Q: What does r²SCAN give for Ti6TaRh5 [#71]?
A: The volume per atom is 15.0 A^3/atom.

Task: estimate the r2SCAN+U+rVV10 result for NaWF6 [#2].
Answer: volume per atom 13.9 A^3/atom

Task: estimate the r2SCAN+U result for Na3Co(CO3)(PO4) [#4].
Answer: volume per atom 11.5 A^3/atom
When Na3Co(CO3)(PO4) (P21/m) is measured, the volume is 11.65 Å³/atom (300 K, diffraction).

Task: estimate the r2SCAN+rVV10 result for C12H14CuO7P2 [C2/c].
Answer: volume per atom 9.5 A^3/atom

Task: estimate the r²SCAN result for SrIrPdAl2 [#129].
Answer: volume per atom 19.4 A^3/atom

Task: estimate the r2SCAN+U+rVV10 result for K3Na3CrBr8 [C2/m].
Answer: volume per atom 30.9 A^3/atom

Q: What does r2SCAN+U+rVV10 give for C14H20MnN2O14 [#2]?
A: The volume per atom is 9.1 A^3/atom.

Task: estimate the r²SCAN result for Rb4MoF10 [Cm].
Answer: volume per atom 19.3 A^3/atom

Task: estimate the r²SCAN result for Sc2Ru3Al2 [#12].
Answer: volume per atom 15.6 A^3/atom

Task: estimate the r²SCAN result for TaNiRuZn [I-4m2].
Answer: volume per atom 13.7 A^3/atom

Q: What does r²SCAN give for Li4BiInO6 [#5]?
A: The volume per atom is 10.5 A^3/atom.

Task: estimate the r2SCAN+rVV10 result for C17H11BCl2F2N2O2 [#2].
Answer: volume per atom 10.4 A^3/atom